Calculated properties

iron antimonate [I41md, No. 109] (+2.4% equibiaxial strain in (001)) was studied in hybrid DFT (HSE06), where its atomic volume equals 11.4 Å³ per atom.
Pb4SnS3Se2 [I4/mmm, No. 139] was studied in MACE-MPA-0 (machine-learned potential), where its single-crystal elastic constant C44 equals 13.44 GPa, its ν_VRH equals 0.293, its vL (polycrystal) equals 3.287 km s⁻¹, its speed of sound (shear waves, polycrystal) equals 1.777 km s⁻¹ and its θD from elastic constants equals 194.3 K.
PtN2O2 [R-3m, No. 166] (+1.2% [1-100] uniaxial strain) was studied in rev-vdW-DF2, where its median of the energy distribution of optical transitions equals 4.540 eV, its strain energy equals 1.003 meV atom⁻¹ and its longitudinal stress in uniaxial tension (+) or compression (−) equals 2.145 GPa.
Within SG4, RuB2 [Pmmn] is found to have a calculated energy gap of 0.00 eV. Experimentally, it has a band gap of 0 eV (orthorhombic layered, puckered boron honeycomb, metallic, no gap).
Within hybrid DFT (HSE06), ScZr2Ag3Al3 [Amm2, No. 38] is found to have a D(E) averaged from about 0.2 eV below to about 0.2 eV above EF of 0.385 states/eV per atom.
Within HISS, Hf3AlN [Cmcm, No. 63] is found to have an atomic volume of 16.6 Å³ per atom.
Within HSEsol, CsKCd2As2 [P3m1, No. 156] is found to have a calculated minimum direct energy gap of 0.192 eV.
Within DFT (r2SCAN), CoPt4 [I4/mmm, No. 139] (alternating spin-up and spin-down (110) planes) is found to have a D(E) averaged from about 0.4 eV below to about 0.4 eV above EF of 1.193 states/eV per atom and a maximum site-projected spin moment of 2.027 μB.
Within DFT (r2SCAN), Pd2Pt2Al [I4/mmm, No. 139] (+1% [100] uniaxial strain) is found to have a unit-cell parameter c of 18.20 Å, a theoretical density of 14.20 g/cc, a nearest-neighbor distance averaged over all atoms of 2.644 Å, a shortest Pd nearest-neighbour distance of 2.554 Å, a first-shell Pd bond distance (max.) of 2.861 Å and an average lateral strain of -0.387 %.
hafnium monosulfide [P63/mmc, No. 194] was studied in SevenNet-0 (machine-learned potential), where its Voigt–Reuss–Hill shear modulus equals 60.24 GPa, its Young's modulus (Voigt–Reuss–Hill average) equals 158.9 GPa, its single-crystal elastic constant C11 equals 227.5 GPa, its single-crystal elastic constant C12 equals 104.9 GPa, its single-crystal elastic constant C13 equals 106.1 GPa and its single-crystal elastic constant C33 equals 225.7 GPa.
high-temperature La2WO6 (-0.75% equibiaxial strain in (001)) was studied in optB88-vdW, where its hole effective mass (harmonic mean over directions) equals 3.055 mₑ, its strain energy equals 1.100 meV atom⁻¹ and its average of the two in-plane principal stresses (tension taken as positive) equals -1.503 GPa.
Co5Ni3Pd2 [Amm2] was studied in hybrid DFT (HSE06), where its calculated energy gap equals 0.00 eV.
Ba2CaS3 [P-3m1, No. 164] was studied in DFT (r2SCAN), where its Voigt–Reuss–Hill shear modulus equals 28.75 GPa, its Young's modulus (Voigt–Reuss–Hill average) equals 72.10 GPa, its single-crystal elastic constant C11 equals 81.72 GPa, its single-crystal elastic constant C12 equals 28.23 GPa and its single-crystal elastic constant C13 equals 34.25 GPa.
Within DFT (PBEsol), Ba2CaSe2F2 [P-4m2, No. 115] (remark: doubtful) is found to have a hole effective mass (harmonic mean over directions) of 1.021 mₑ.
TaCo2Ni [I-4m2, No. 119] (shear strain of +4.5% between the [100] and [001] directions) was studied in DFT (PBEsol), where its D(E) averaged from about 0.2 eV below to about 0.2 eV above EF equals 0.829 states/eV per atom, its Fermi-surface average of vF equals 2.275 10⁵ m/s, its spin polarization P close to the Fermi level equals -46.01 %, its maximum site-projected spin moment equals 0.897 μB, its strain energy equals 11.13 meV atom⁻¹ and its shear stress component equals 6.690 GPa.
Hf3C2Sb [P63/mmc, No. 194] (+1.5% equibiaxial strain in (0001)) was studied in DFT (r2SCAN), where its D(E) averaged from about 0.4 eV below to about 0.4 eV above EF equals 0.346 states/eV per atom and its average of the two in-plane principal stresses (tension taken as positive) equals 4.765 GPa.
Within HISS, MnRuGe [P63/mmc, No. 194] (in the unit cell of MnCoGe) is found to have a calculated energy gap of 0.00 eV.
Within vdW-DF3-opt1, Mg4IrAuIn2 [P-6m2, No. 187] is found to have an atomic volume of 19.8 Å³ per atom.
RbCuAlF6 [P312, No. 149] was studied in rev-vdW-DF2, where its calculated energy gap equals 0.00 eV.
Within EAM (force field), Ni2AgPt4 [Imm2, No. 44] is found to have an atomic volume of 13.9 Å³ per atom.
Sc3Ni4Zn2 [C2/m] (on the lattice of Sc3Pd4Zn2) was studied in DFT (r2SCAN), where its bulk modulus B equals 53 GPa.
Within RPA@r²SCAN, ZrW3 [Immm] is found to have a formation energy from the elements of 0.11 eV/atom.
Within AM05, WFeB2 [Pnma, No. 62] is found to have a D(E) averaged from about 0.4 eV below to about 0.4 eV above EF of 0.477 states/eV per atom.
copper(II) hexafluorotitanate [I4/m, No. 87] was studied in DFT (PBEsol) (remark: without LO-TO splitting), where its maximum zone-center phonon frequency (no LO-TO splitting) equals 647 1/cm.
calcium selenate [I41/a, No. 88] was studied in DFT (PBEsol), where its electron band mass equals 0.54 mₑ.
Within PET-OMat-S (machine-learned potential), Ru2RhAgAl6 [Amm2, No. 38] (remark: without LO-TO splitting) is found to have a maximum zone-center phonon frequency (no LO-TO splitting) of 403 1/cm.
Within vdW-DF2, Fe2Co [P-3m1, No. 164] is found to have a total magnetic moment per atom of 2.27 Bohr magnetons per atom.
ScY2GaN4 [Cmmm, No. 65] (in the unit cell of ScIn2GaN4) was studied in B1WC, where its calculated minimum direct energy gap equals 1.331 eV.
LaNiO3 [Imma] was studied in DFT (r2SCAN), where its calculated energy gap equals 0.00 eV. As measured, LaNiO3 (phase not stated) has a band gap of 0 eV (metallic, no gap).
Within HSE12s, HfWNbC3 [P3m1, No. 156] is found to have a D(E) averaged from about 0.2 eV below to about 0.2 eV above EF of 0.282 states/eV per atom.
CsLiGeF6 [P312] was studied in DFT (PBEsol), where its a-axis length equals 5.202 Å, its unit-cell parameter c equals 6.410 Å, its theoretical density equals 3.610 g/cc and its nearest-neighbor distance averaged over all atoms equals 1.970 Å.
Zn2In2As2SeS [Pm, No. 6] (shear strain of +3.38% between the [100] and [010] directions) was studied in PBE0, where its calculated minimum direct energy gap equals 1.495 eV and its median of the energy distribution of optical transitions equals 5.854 eV.